DFT results

compound; space group; method; remark; result; experiment
rhombohedral LaInS2; R-3m; PET-OMAD-S (machine-learned potential); -; "elastic constant C44 23.83 GPa; Poisson's ratio (Hill average) 0.381; longitudinal speed of sound in a polycrystal 3.997 km/s; transverse speed of sound in a polycrystal 1.750 km/s; elastic Debye temperature 195.8 K"; -
rhombohedral SrNiCuGa; R3m; PET-OMat-S (machine-learned potential); -; "elastic constant C44 13.11 GPa; Poisson's ratio (Hill average) 0.307; longitudinal speed of sound in a polycrystal 4.066 km/s; transverse speed of sound in a polycrystal 2.144 km/s; elastic Debye temperature 261.2 K"; -
tetragonal MgHf2Au3; P4/mmm; SevenNet-l3i5 (machine-learned potential); -; "elastic constant C44 32.76 GPa; Poisson's ratio (Hill average) 0.425"; -
tetragonal BaPdGeSi2; I4mm; PET-OMAD-S (machine-learned potential); -; "elastic constant C44 53.02 GPa; Poisson's ratio (Hill average) 0.272; longitudinal speed of sound in a polycrystal 4.689 km/s; transverse speed of sound in a polycrystal 2.625 km/s; elastic Debye temperature 320.6 K"; -
rhombohedral CaLaNS; R3m; PET-MAD-S 1.6 (machine-learned potential); -; "elastic constant C44 51.81 GPa; Poisson's ratio (Hill average) 0.257; longitudinal speed of sound in a polycrystal 5.531 km/s; transverse speed of sound in a polycrystal 3.163 km/s; elastic Debye temperature 382.0 K"; -
tetragonal Mg4AuAl; I422; PET-OMAD-S (machine-learned potential); -; "elastic constant C44 25.40 GPa; Poisson's ratio (Hill average) 0.342; longitudinal speed of sound in a polycrystal 4.313 km/s; transverse speed of sound in a polycrystal 2.112 km/s; elastic Debye temperature 259.7 K"; -
tetragonal AgHg2GaTe4; I-42m; PET-OMAD-S (machine-learned potential); -; "elastic constant C44 20.46 GPa; highest zone-centre vibration of the computed cell 191.6 cm⁻¹; Poisson's ratio (Hill average) 0.350; longitudinal speed of sound in a polycrystal 3.006 km/s; transverse speed of sound in a polycrystal 1.445 km/s; elastic Debye temperature 151.9 K"; -
Hg5Se3Te2; R3m; Stillinger-Weber (force field); -; "elastic constant C44 15.01 GPa; Poisson's ratio (Hill average) 0.344; longitudinal speed of sound in a polycrystal 2.896 km/s; transverse speed of sound in a polycrystal 1.411 km/s; elastic Debye temperature 151.4 K"; -
cubic TiMnRhPb; F-43m; PBEsol; -; "elastic constant C44 82.28 GPa; Poisson's ratio (Hill average) 0.324; longitudinal speed of sound in a polycrystal 5.053 km/s; transverse speed of sound in a polycrystal 2.581 km/s; elastic Debye temperature 348.2 K"; -
hexagonal Nb2RuAl3; P63/mmc; MACE-MPA-0 (machine-learned potential); -; "elastic constant C44 74.89 GPa; Poisson's ratio (Hill average) 0.287; longitudinal speed of sound in a polycrystal 6.075 km/s; transverse speed of sound in a polycrystal 3.321 km/s; elastic Debye temperature 438.8 K"; -
tetragonal GaAl2P2Sb; I-4m2; PET-MAD-S 1.6 (machine-learned potential); -; "elastic constant C44 51.11 GPa; Poisson's ratio (Hill average) 0.261; Vickers hardness (empirical estimate) 5.804 GPa; longitudinal speed of sound in a polycrystal 5.685 km/s; transverse speed of sound in a polycrystal 3.234 km/s; elastic Debye temperature 375.5 K"; -
trigonal Hg3Zn5S8; P3m1; PET-OMat-S (machine-learned potential); -; "elastic constant C44 22.47 GPa; Poisson's ratio (Hill average) 0.318; longitudinal speed of sound in a polycrystal 4.107 km/s; transverse speed of sound in a polycrystal 2.121 km/s; elastic Debye temperature 250.1 K"; -
trigonal Zn6SSeTe4; P3m1; PET-MAD-S 1.6 (machine-learned potential); -; "elastic constant C44 22.66 GPa; Poisson's ratio (Hill average) 0.285; longitudinal speed of sound in a polycrystal 4.031 km/s; transverse speed of sound in a polycrystal 2.209 km/s; elastic Debye temperature 247.4 K"; -
cubic TiTaNb2; F-43m; PBEsol; -; "elastic constant C44 30.48 GPa; Drude plasma energy (mean over directions) 7.838 eV; resistivity times mean free path, ρλ (mean over directions) 4.030 10⁻¹⁶ Ω m²; Poisson's ratio (Hill average) 0.405; longitudinal speed of sound in a polycrystal 4.653 km/s; transverse speed of sound in a polycrystal 1.859 km/s"; -
Mg2CdZn2O5; I-4m2; MACE-MPA-0 (machine-learned potential); -; "elastic constant C44 52.97 GPa; Poisson's ratio (Hill average) 0.353; longitudinal speed of sound in a polycrystal 5.757 km/s; transverse speed of sound in a polycrystal 2.747 km/s; elastic Debye temperature 389.8 K"; -
ScRuNiIn; F-43m; LDA; -; "elastic constant C44 86.90 GPa; Poisson's ratio (Hill average) 0.323; longitudinal speed of sound in a polycrystal 5.460 km/s; transverse speed of sound in a polycrystal 2.791 km/s; elastic Debye temperature 376.6 K"; -
tetragonal ScMn2Si2; I4/mmm; r²SCAN; doubtful; "elastic constant C44 91.38 GPa; Poisson's ratio (Hill average) 0.248"; -
tetragonal Zn2SeTe; I-42d; Stillinger-Weber (force field); -; "elastic constant C44 38.61 GPa; Poisson's ratio (Hill average) 0.313; longitudinal speed of sound in a polycrystal 4.632 km/s; transverse speed of sound in a polycrystal 2.418 km/s; elastic Debye temperature 273.3 K"; -
CaCo2SiP; I4mm; PET-OMat-S (machine-learned potential); -; "elastic constant C44 94.34 GPa; Poisson's ratio (Hill average) 0.200; longitudinal speed of sound in a polycrystal 6.627 km/s; transverse speed of sound in a polycrystal 4.059 km/s; elastic Debye temperature 548.0 K"; -
CuInSe2; R3m; PET-OMAD-S (machine-learned potential); -; "elastic constant C44 13.49 GPa; Poisson's ratio (Hill average) 0.346; longitudinal speed of sound in a polycrystal 3.733 km/s; transverse speed of sound in a polycrystal 1.810 km/s; elastic Debye temperature 210.1 K"; "CuInSe2 (I-42d): Poisson's ratio = 0.35 (polycrystal, 295 K, from pulse-echo speeds of sound); CuInSe2 (chalcopyrite, I-42d): Debye temperature = 221.9 K; CuInSe2 (diamond-like, I-42d): longitudinal speed of sound = 3.77 km/s (literature experiment), transverse speed of sound = 2.1 km/s (literature experiment)"
trigonal TiSi3C4; P3m1; PET-OMAD-S (machine-learned potential); -; "elastic constant C44 61.45 GPa; Poisson's ratio (Hill average) 0.271; longitudinal speed of sound in a polycrystal 9.917 km/s; transverse speed of sound in a polycrystal 5.557 km/s; elastic Debye temperature 828.2 K"; -
trigonal LaSn2; P-3m1; PET-MAD-S 1.6 (machine-learned potential); doubtful: it relaxed to a cell whose proportions differ from the given one's by over 8%; "elastic constant C44 27.01 GPa; Poisson's ratio (Hill average) 0.382; longitudinal speed of sound in a polycrystal 3.426 km/s; transverse speed of sound in a polycrystal 1.500 km/s; elastic Debye temperature 161.8 K"; -
cubic Mg2ScPd; F-43m; PBEsol; -; "elastic constant C44 42.38 GPa; Drude plasma energy (mean over directions) 4.221 eV; resistivity times mean free path, ρλ (mean over directions) 11.34 10⁻¹⁶ Ω m²; Poisson's ratio (Hill average) 0.342; longitudinal speed of sound in a polycrystal 4.947 km/s; transverse speed of sound in a polycrystal 2.425 km/s"; -
trigonal La4Sb2S3; P-3m1; rVV10; -; elastic constant C44 0.99 GPa; -
trigonal RbNaZn2Bi2; P-3m1; PET-OMat-S (machine-learned potential); -; "elastic constant C44 8.72 GPa; Poisson's ratio (Hill average) 0.217; longitudinal speed of sound in a polycrystal 2.671 km/s; transverse speed of sound in a polycrystal 1.606 km/s; elastic Debye temperature 165.3 K"; -
cubic Cd3Sn; Pm-3m; HSE06; -; "elastic constant C44 3.19 GPa; Poisson's ratio (Hill average) 0.440; longitudinal speed of sound in a polycrystal 2.678 km/s; transverse speed of sound in a polycrystal 0.877 km/s; elastic Debye temperature 103.3 K"; -
La2MgZnN; P4/mmm; PET-OMat-S (machine-learned potential); -; "elastic constant C44 44.21 GPa; highest zone-centre vibration of the computed cell 499.9 cm⁻¹; Poisson's ratio (Hill average) 0.249; longitudinal speed of sound in a polycrystal 4.498 km/s; transverse speed of sound in a polycrystal 2.602 km/s; elastic Debye temperature 303.2 K"; -
cubic MgYRhCu; F-43m; PBEsol; -; "elastic constant C44 33.33 GPa; Drude plasma energy (mean over directions) 5.615 eV; resistivity times mean free path, ρλ (mean over directions) 9.146 10⁻¹⁶ Ω m²; Poisson's ratio (Hill average) 0.370; longitudinal speed of sound in a polycrystal 4.479 km/s; transverse speed of sound in a polycrystal 2.033 km/s"; -
rhombohedral Mg2NiAg3; R-3m; PET-OMat-S (machine-learned potential); -; "elastic constant C44 25.61 GPa; Poisson's ratio (Hill average) 0.337; longitudinal speed of sound in a polycrystal 4.224 km/s; transverse speed of sound in a polycrystal 2.095 km/s; elastic Debye temperature 267.2 K"; -
trigonal Ga2Al2P3Bi; P3m1; SevenNet-0 (machine-learned potential); -; "elastic constant C44 15.47 GPa; Poisson's ratio (Hill average) 0.353; longitudinal speed of sound in a polycrystal 4.467 km/s; transverse speed of sound in a polycrystal 2.129 km/s; elastic Debye temperature 250.2 K"; -
rhombohedral V2CGe; R3m; SevenNet-0 (machine-learned potential); -; "elastic constant C44 60.60 GPa; Poisson's ratio (Hill average) 0.387; longitudinal speed of sound in a polycrystal 6.163 km/s; transverse speed of sound in a polycrystal 2.648 km/s; elastic Debye temperature 389.3 K"; -
rhombohedral Ti3Mg2; R-3m; PET-OMat-S (machine-learned potential); -; "elastic constant C44 25.94 GPa; Poisson's ratio (Hill average) 0.344; longitudinal speed of sound in a polycrystal 5.109 km/s; transverse speed of sound in a polycrystal 2.493 km/s; elastic Debye temperature 312.4 K"; -